Calculated properties

Task: estimate the HSEsol+SOC result for Ti3TaC3 (Cmcm).
Answer: calculated VBM–CBM gap 0.00 eV

Task: estimate the PBEsol+D3(BJ) result for hexagonal GeO2.
Answer: cell volume per atom 13.2 Å³ per atom
Measurements on GeO2 (P3121) find a volume of 13.54 Å³/atom (298 K, diffraction).

Q: What does HSE give for trigonal Co2TiSi6 (P-3m1)?
A: The N(E) within ~0.2 eV of EF is 0.255 states/eV per atom.

Task: estimate the GGA-PBEsol result for monoclinic HfAg2Rb2Te4 (C2/m).
Answer: cell volume per atom 30.6 Å³ per atom